When Ge₂Si₃C₃Sn₂ in No. 160 is calculated with rev-vdW-DF2, the cell volume per atom is 16.7 Å3/atom. In experiments on unstrained Rb2MnSe2 (Ibam), the volume is 33.13 Å³/atom (diffraction). When Rb₂MnSe₂ in No. 72 (+1.2% biaxial strain in the (100) plane) is calculated with PET-OMat-S (machine-learned potential), the cell volume per atom is 34.7 Å3/atom. When Hf₃Ti₂Ga₃ in No. 193 (+1.6% biaxial strain in the (0001) plane) is calculated with PET-OMat-S (machine-learned potential), the cell volume per atom is 18.7 Å3/atom. When Ta₂Co₅Ga₂Ge₃ in No. 63 is calculated with PBE, the cell volume per atom is 14.2 Å3/atom. When Pt5Ga3 (Cmmm) is measured, the volume is 14.74 Å³/atom (diffraction). When Pt₅Ga₃ in No. 65 is calculated with PBE, the cell volume per atom is 15.3 Å3/atom. When SnSiCrO₆ in No. 146 is calculated with rev-vdW-DF2, the cell volume per atom is 10.6 Å3/atom. In experiments on unstrained NaNbO3 (Pbcm), the volume is 11.92 Å³/atom (diffraction). When NaNbO₃ in No. 33 (+3% biaxial strain in the (001) plane) is calculated with PET-OMat-S+D3(BJ) (machine-learned potential), the cell volume per atom is 12.5 Å3/atom. When NaBaZrTaO6 in F-43m is calculated with LDA, the cell volume per atom is 13.3 Å3/atom. We ran optB88-vdW on InAl₂As₃ in No. 156 and found that its cell volume per atom is 25.8 Å3/atom. We ran PBEsol on NiAl₇ in No. 12 (-1.5% biaxial strain in the (001) plane) and found that its cell volume per atom is 14.7 Å3/atom. We ran GFN1-xTB (tight binding) on SiGe3 in R3m and found that its cell volume per atom is 23.7 Å3/atom. When In₃PAs₂ in No. 156 is calculated with PET-OMAD-S (machine-learned potential), the cell volume per atom is 27.3 Å3/atom. We ran GFN1-xTB (tight binding) on NbWS4 in P-6m2 and found that its cell volume per atom is 16.8 Å3/atom. When Ti₃SeS₂ in No. 187 (-1% uniaxial strain along [0001]) is calculated with PBE, the cell volume per atom is 15.6 Å3/atom. We ran PET-OMAD-S (machine-learned potential) on SrSiP in No. 146 and found that its cell volume per atom is 22.6 Å3/atom. We ran PBEsol on BaPbAsI in No. 25 and found that its cell volume per atom is 47.9 Å3/atom. When Ge₁₁C in No. 156 is calculated with r2SCAN, the cell volume per atom is 21.1 Å3/atom. We ran PBE on MgSnSeTe in No. 46 and found that its cell volume per atom is 28.4 Å3/atom. We ran LDA on TaRu3 in Pm-3m (+1% uniaxial strain along [110]) and found that its cell volume per atom is 14.0 Å3/atom. We ran GFN1-xTB (tight binding) on Ga5PAs4 in R3m and found that its cell volume per atom is 23.7 Å3/atom. Experiment gives unstrained Mo2FeB2 (P4/mbm) a volume of 10.60 Å³/atom (diffraction). When Mo₂FeB₂ in No. 127 (+2% uniaxial strain along [100]) is calculated with SevenNet-0 (machine-learned potential), the cell volume per atom is 10.6 Å3/atom. When TlNaPb₂I₆ in No. 123 is calculated with PBEsol, the cell volume per atom is 47.8 Å3/atom. When SnZnO₂ in No. 6 (at 4 GPa) is calculated with r2SCAN+D3(BJ), the cell volume per atom is 13.8 Å3/atom. When CdZnSn₂Sb₄ in No. 82 (-3% uniaxial strain along [100]) is calculated with MACE-MPA-0 (machine-learned potential), the cell volume per atom is 33.8 Å3/atom. When SnGe in P63mc (-1.6% uniaxial strain along [11-20]) is calculated with LDA, the cell volume per atom is 27.0 Å3/atom. We ran GFN1-xTB (tight binding) on InAlPAs in No. 160 and found that its cell volume per atom is 23.6 Å3/atom. Measurements on unstrained GaN (P63mc) find a volume of 11.52 Å³/atom (diffraction). When zinc-blende GaN in No. 216 (+1.2% biaxial strain in the (001) plane) is calculated with PBEsol, the cell volume per atom is 11.5 Å3/atom. Experimentally, PtPb4 (P4/nbm) at ambient pressure has a volume of 26.55 Å³/atom (diffraction). We ran PET-OMAD-S (machine-learned potential) on PtPb₄ in No. 125 (at 4.5 GPa) and found that its cell volume per atom is 24.9 Å3/atom. Experiment gives unstrained Ta2O5 (Pmmm) a volume of 12.73 Å³/atom (diffraction). We ran PBE on Ta₂O₅ in No. 25 (+0.8% uniaxial strain along [010]) and found that its cell volume per atom is 12.8 Å3/atom. When CuGaAsBr in No. 24 is calculated with PBE, the cell volume per atom is 24.9 Å3/atom. We ran LDA on InGaAlSb3 in P3m1 and found that its cell volume per atom is 29.8 Å3/atom. Experimentally, unstrained BaCu2S2 (Pnma) has a volume of 19.51 Å³/atom (diffraction). We ran r2SCAN on tetragonal BaCu₂S₂ (+2% uniaxial strain along [100]) and found that its cell volume per atom is 19.3 Å3/atom.